First-principles data

| crystal | symmetry | system | experiment | theory | remark | result |
|---|---|---|---|---|---|---|
| GeMgO3 | R32 | +1.2% biaxial strain in the (0001) plane | unstrained GeMgO3 (ilmenite, R-3): density 4.97 g/cm³ | PBEsol | - | cell length a 5.072 Å; unit-cell parameter c 13.27 Å; ρ 4.882 g cm⁻³; average nearest-neighbour interatomic distance 1.943 Å; min. Mg–1NN distance 1.994 Å; distance from Mg to its farthest first-shell neighbor 2.200 Å |
| Cd5Sn | R32 | - | - | LDA | - | N(E) within ~0.2 eV of EF 0.399 states/eV per atom |
| SrLaGaO4 | I4mm | - | SrLaGaO4 (tetragonal K2NiF4 type, I4/mmm): electronic permittivity 4.05 (single crystal, along c, 10 K, far-infrared reflectance); SrLaGaO4 (alloy, I4/mmm): refractive index 2.053 (along c, ellipsometry at 488 nm) | PBEsol | - | lowest Γ-point phonon frequency excluding acoustic modes (imaginary reported as negative) 91.49 cm^-1; ε∞ (isotropic average) 4.524; mean long-wavelength refractive index 2.127; optical anisotropy Δn (ne − no) 0.048 |
| HfPtS2Se2 | P3m1 | - | - | rev-vdW-DF2 | - | formation enthalpy -0.97 eV per atom |
| Al2N3Y | P-3m1 | - | - | PET-MAD-S 1.6 (machine-learned potential) | - | formation enthalpy -1.42 eV per atom |
| MgNbO6Ta | P42nm | +2.25% biaxial strain in the (001) plane | - | HSE06@PBE | - | theoretical VBM–CBM gap 4.33 eV |
| CdSSeZn | P3m1 | -3% biaxial strain in the (0001) plane, other dimensions held | - | Stillinger-Weber (force field) | - | total energy per atom referenced to zero strain 22.99 meV/atom; average in-plane stress (σxx + σyy)/2 (tensile > 0) -5.473 GPa |
| AsAuCa | P63/mmc | - | - | PBEsol | - | V/N 21.8 Å³ per atom |
| NTi | - | on the lattice of ZrN | - | r2SCAN+SOC | without LO-TO splitting | top zone-centre optical mode 254 cm^-1 |
| O6RbRu2Sc | I-42m | - | - | MACE-MPA-0 (machine-learned potential) | - | formation enthalpy -1.60 eV per atom |
| MnMgSSe | - | sheet | - | r2SCAN | not the ground state | largest local magnetic moment (spin contribution) 4.239 μB |
| tetragonal Ruddlesden-Popper Sr3Hf2O7 | I4/mmm | at 6 GPa | - | r2SCAN | - | relative change in volume ΔV/V0 -3.640 % |
| Bi3Lu4P | Pm-3m | - | - | revTPSS | - | V/N 27.1 Å³ per atom |
| EuGeS3 | P-1 | - | - | PBE+U | - | theoretical gap between occupied and unoccupied bands at the sampled k-points (may overestimate the band gap, reported as 0 below 0.1 eV) 1.53 eV |
| IrO4W | Cmmm | - | - | optB88-vdW | - | N(E) within ~0.2 eV of EF 0.295 states/eV per atom |
| P3Ta2V | P-6 | - | - | PET-OMat-S (machine-learned potential) | - | c44 62.36 GPa |
| N2SnZn | R3m | - | - | PBE+D3(BJ) | - | V/N 13.9 Å³ per atom |
| I6Rb3Sc | Fm-3m | - | - | PBE | - | ρ 3.426 g cm⁻³; average nearest-neighbour interatomic distance 3.272 Å; cell length a 12.72 Å; mean radius of the first coordination shell around the rubidium site 4.301 Å |
| TiZn2 | P63/mmc | -1.5% uniaxial strain along [11-20] | - | TPSS | - | N(E) within ~0.4 eV of EF 0.658 states/eV per atom; DOS spin polarization near EF -13.25 %; largest local magnetic moment (spin contribution) 0.953 μB |
| GePt2Si | P21/m | - | - | LDA | - | N(E) within ~0.2 eV of EF 0.251 states/eV per atom |
| W4SeTe7 | P3m1 | - | - | revTPSS | doubtful | electron effective mass m* 0.52 m0 |
| CuIrPt | F-43m | - | - | PBE | - | formation enthalpy 0.57 eV per atom |
| B3O10SbZn4 | Cm | - | - | MACE-MPA-0 (machine-learned potential) | - | V/N 12.1 Å³ per atom |
| AsGaIn2Sb2 | P3m1 | - | - | PBE | - | ρ 5.337 g cm⁻³; average nearest-neighbour interatomic distance 2.696 Å; cell length a 4.489 Å; unit-cell parameter c 11.01 Å; average In-site bond length (4 nearest neighbors) 2.768 Å |
| MoS3Se3W2 | Cm | -1.5% biaxial strain in the (001) plane | - | PBE+D3(BJ) | - | distance from S to its farthest first-shell neighbor 2.409 Å; strain along the (001) plane normal 0.881 % |
| Eu2Pt7Sb4Sm | C2/m | - | - | PBE+U | - | formation enthalpy -0.76 eV per atom |
| B2NSb | P-6m2 | - | - | rev-vdW-DF2 | - | ρ 4.183 g cm⁻³; average nearest-neighbour interatomic distance 1.934 Å; cell length a 3.350 Å; average Sb-site bond length (3 nearest neighbors) 1.934 Å |
| tetragonal KNbO3 | - | -0.75% uniaxial strain along [110] | - | r2SCAN | doubtful | hole effective mass mh* harmonically averaged over directions 1.496 m0 |
| Co4GeSi3 | R3 | +1.5% biaxial strain in the (0001) plane | - | r2SCAN | - | V/N 11.1 Å³ per atom |
| ReSe4Sn | P2/m | at 0.5 GPa | - | rev-vdW-DF2 | - | cell length a 5.616 Å; length of lattice vector b 3.471 Å; unit-cell parameter c 6.995 Å; ρ 7.582 g cm⁻³; average nearest-neighbour interatomic distance 2.551 Å; min. Re–1NN distance 2.483 Å |
| HgSeTeZn | R3m | -1% biaxial strain in the (10-10) plane | - | Stillinger-Weber (force field) | without LO-TO splitting | top zone-centre optical mode 309 cm^-1 |
| hexagonal Gd2O3 | - | +0.8% uniaxial strain along [0001] | - | LDA | - | largest local magnetic moment (spin contribution) 6.877 μB |